Simulation summary

[HSE06] indium tellurate (space group No. 149): calculated direct gap E_g^dir = 2.88 eV, ρ_calc = 6.80 g/cm^3, formation energy with respect to competing phases = 91 meV/atom
[r²SCAN] monoclinic HfO2 (space group P21/c): calculated direct gap E_g^dir = 4.66 eV [measured: smallest direct gap = 5.61 eV (monoclinic, powder, 300 K, diffuse reflectance)]